Computed values

scandium zirconium nitride (Sc$_2$ZrN$_2$) [R$\bar{3}$m]
functional: r²SCAN
a: 3.236 Å
c-axis lattice parameter: 23.93 Å
density ρ: 4.802 g/cm^3
average nearest-neighbor distance: 2.224 Å
shortest interatomic distance: 2.204 Å

SnGeSi6 [Pmm2]
functional: r²SCAN
a: 3.959 Å
length of lattice vector b: 3.960 Å
c-axis lattice parameter: 11.26 Å

K$_2$B$_2$S$_7$ [P$\bar{1}$]
functional: HSE06
a: 6.949 Å
length of lattice vector b: 8.294 Å
c-axis lattice parameter: 10.57 Å

potassium scandium telluride (KScTe$_4$) [P4/nbm]
functional: HSE06
a: 6.670 Å
c-axis lattice parameter: 8.718 Å
density ρ: 5.091 g/cm^3
average nearest-neighbor distance: 2.983 Å
average nearest-neighbor distance around Sc (CN = 8): 3.072 Å

rubidium potassium iron selenide (RbKFe$_2$Se$_4$) [C2], Pb on the Fe site (site 2 of 2), substitution level 1/8
functional: HSE06
a: 7.798 Å
length of lattice vector b: 11.95 Å
c-axis lattice parameter: 6.086 Å
average distance from the dopant site to its 4 nearest neighbors: 2.706 Å
change in average atomic volume: 4.940 %

Cd3HgTe4 [Amm2], Se substituting for Te (next to 4 Cd), 1 in 16
functional: r²SCAN
a: 4.640 Å
length of lattice vector b: 9.246 Å
c-axis lattice parameter: 13.01 Å
average distance from the dopant site to its 4 nearest neighbors: 2.691 Å
change in average atomic volume: -1.231 %

L12 Ni$_3$Fe [Pm$\bar{3}$m], Ti on the Ni site, substitution level 1/24
functional: PBEsol
remark: doubtful
a: 3.503 Å
average distance from the dopant site to its 12 nearest neighbors: 2.514 Å
change in average atomic volume: 1.209 %

cobalt phosphoselenide [Pca2$_1$]
functional: HSE06
a: 5.556 Å
length of lattice vector b: 5.590 Å
c-axis lattice parameter: 5.549 Å
density ρ: 6.510 g/cm^3
average nearest-neighbor distance: 2.257 Å
shortest interatomic distance: 2.244 Å
measured: CoPSe (pyrite type, high-pressure modification, Pa-3): density 6.29 g/cm³ (298 K, X-ray density)

tetracalcium trialuminate [I$\bar{4}$3m], S on the O site (3-fold site), doped with 3.85% sulfur
functional: PBEsol
a: 8.838 Å
average distance from the dopant site to its 2 nearest neighbors: 2.232 Å
change in average atomic volume: 1.782 %

cobalt hafnium silicide (Co$_2$HfSi$_2$) [I4/mmm], Pt on the Co site, substitution level 1/10
functional: r²SCAN
a: 3.717 Å
c-axis lattice parameter: 9.650 Å
average distance from the dopant site to its 4 nearest neighbors: 2.346 Å
change in average atomic volume: 2.024 %

Ag$_2$BrCl$_3$ [Pm]
functional: r2SCAN+D3(BJ)
a: 6.645 Å
length of lattice vector b: 3.617 Å
c-axis lattice parameter: 6.778 Å
density ρ: 4.505 g/cm^3
average nearest-neighbor distance: 2.488 Å
angle β between the conventional lattice vectors a and c: 114.5 °

Ti5O9 [P-1]
functional: r²SCAN
a: 5.578 Å
length of lattice vector b: 7.113 Å
c-axis lattice parameter: 8.476 Å
measured: a = 5.569 Å (X-ray diffraction, on the paper's own axes)

Au$_2$Cu intermetallic [I4/mmm], Ni on the Au site, substitution level 1/18
functional: r²SCAN
remark: doubtful: the cells may differ in a second way, such as a distortion that only some of them made, so their differences needn't come from the stated change
a: 2.830 Å
c-axis lattice parameter: 11.46 Å

ZrIrSn intermetallic [P$\bar{6}$2c], Cd on the Sn site, substitution level 1/12
functional: r²SCAN
a: 7.369 Å
c-axis lattice parameter: 7.339 Å
average distance from the dopant site to its 4 nearest neighbors: 2.773 Å
change in average atomic volume: -0.199 %

hafnium titanium nickel germanide (Hf$_2$TiNi$_4$Ge$_4$) [Immm]
functional: r²SCAN
a: 3.878 Å
length of lattice vector b: 6.413 Å
c-axis lattice parameter: 12.74 Å

monoclinic fergusonite lutetium niobate
functional: HSE06
a: 6.986 Å
length of lattice vector b: 10.86 Å
c-axis lattice parameter: 5.039 Å
angle β between the conventional lattice vectors a and c: 131.8 °
measured: a = 6.981, b = 10.827, c = 5.041 Å (single crystal, single-crystal X-ray diffraction, on the paper's own axes)

scandium tin telluride (ScSnTe) [P4/nmm], Ti on the Sc site, substitution level 1/8
functional: r²SCAN
a: 4.081 Å
c-axis lattice parameter: 8.953 Å
average distance from the dopant site to its 9 nearest neighbors: 3.051 Å
change in average atomic volume: -1.708 %

thortveitite-type In2Ge2O7 [C2/m], Li substituting for Ge, 1 in 6
functional: HSE06
a: 6.568 Å
length of lattice vector b: 8.866 Å
c-axis lattice parameter: 5.060 Å
average distance from the dopant site to its 4 nearest neighbors: 1.840 Å
change in average atomic volume: 0.984 %

MnCoAl [P4/nmm]
functional: PBEsol
a: 2.765 Å
c-axis lattice parameter: 8.829 Å
density ρ: 6.932 g/cm^3
average nearest-neighbor distance: 2.399 Å
average nearest-neighbor distance around Co (CN = 8): 2.432 Å

SrYAu$_2$Zn$_2$ intermetallic [C2/m]
functional: PBEsol
a: 7.806 Å
length of lattice vector b: 4.522 Å
c-axis lattice parameter: 7.549 Å
density ρ: 8.741 g/cm^3
average nearest-neighbor distance: 2.809 Å
average nearest-neighbor distance around Y (CN = 12): 3.053 Å

InSbO3 [R3m], Pb substituting for Sb, 1 in 7
functional: HSE06
a: 5.954 Å
c-axis lattice parameter: 7.739 Å
average distance from the dopant site to its 3 nearest neighbors: 2.168 Å
change in average atomic volume: -0.022 %

Sr$_2$ZnO$_2$I$_2$ [I4/mmm]
functional: HSE06+D3
a: 4.122 Å
c-axis lattice parameter: 19.76 Å
density ρ: 5.208 g/cm^3
average nearest-neighbor distance: 2.565 Å
average interlayer spacing: 9.880 Å

zirconium monotelluride [P$\bar{6}$m2], Na on the Zr site, doped with 2.78% sodium
functional: r²SCAN
a: 3.815 Å
c-axis lattice parameter: 3.870 Å
average distance from the dopant site to its 6 nearest neighbors: 2.968 Å
change in average atomic volume: 0.539 %

GdTaO4 [P2/c], La substituting for Ta, 1 in 4
functional: PBEsol
a: 5.262 Å
length of lattice vector b: 5.450 Å
c-axis lattice parameter: 5.399 Å
average distance from the dopant site to its 6 nearest neighbors: 2.366 Å
change in average atomic volume: 3.359 %

La$_6$NSe$_3$S$_2$ [C2/m]
functional: r²SCAN
a: 7.186 Å
length of lattice vector b: 12.44 Å
c-axis lattice parameter: 7.323 Å

strontium calcium hafnium oxide (Sr$_3$CaHf$_4$O$_{12}$) [Pm], Cl on the O site (site 2 of 8), substitution level 1/24
functional: r²SCAN
a: 5.735 Å
length of lattice vector b: 8.360 Å
c-axis lattice parameter: 5.766 Å
average distance from the dopant site to its 2 nearest neighbors: 2.475 Å
change in average atomic volume: 2.952 %

MgRh2Pt [P4/mmm], Ru substituting for Rh, 1 in 16
functional: r²SCAN
a: 3.857 Å
c-axis lattice parameter: 3.903 Å
average distance from the dopant site to its 12 nearest neighbors: 2.735 Å
change in average atomic volume: 0.017 %

lanthanum tungsten oxide (La$_2$W$_2$O$_9$) [P$\bar{1}$], Pb on the La site (site 2 of 2), substitution level 1/4
functional: r²SCAN
a: 7.006 Å
length of lattice vector b: 7.306 Å
c-axis lattice parameter: 7.322 Å
average distance from the dopant site to its 9 nearest neighbors: 2.564 Å
change in average atomic volume: -0.421 %

Sc$_5$ZrRu$_6$ intermetallic [C2/m], Ti on the Sc site (site 3 of 3), substitution level 1/10
functional: r²SCAN
a: 7.816 Å
length of lattice vector b: 13.54 Å
c-axis lattice parameter: 4.520 Å
average distance from the dopant site to its 8 nearest neighbors: 2.710 Å
change in average atomic volume: -1.023 %

SnSb$_3$Te$_6$, sheet
functional: r²SCAN
a: 4.258 Å
length of lattice vector b: 7.443 Å
z$_{max}$ − z$_{min}$ of the atomic positions: 7.395 Å

scandium zirconium nitride (Sc$_8$ZrN$_6$) [R$\bar{3}$]
functional: r²SCAN
a: 5.575 Å
c-axis lattice parameter: 23.78 Å

Ru$_5$Rh$_7$ intermetallic [P2/m], Ni on the Rh site (next to 5 Rh and 7 Ru), substitution level 1/14
functional: r²SCAN
a: 5.344 Å
length of lattice vector b: 3.774 Å
c-axis lattice parameter: 8.470 Å
average distance from the dopant site to its 12 nearest neighbors: 2.655 Å
change in average atomic volume: -0.847 %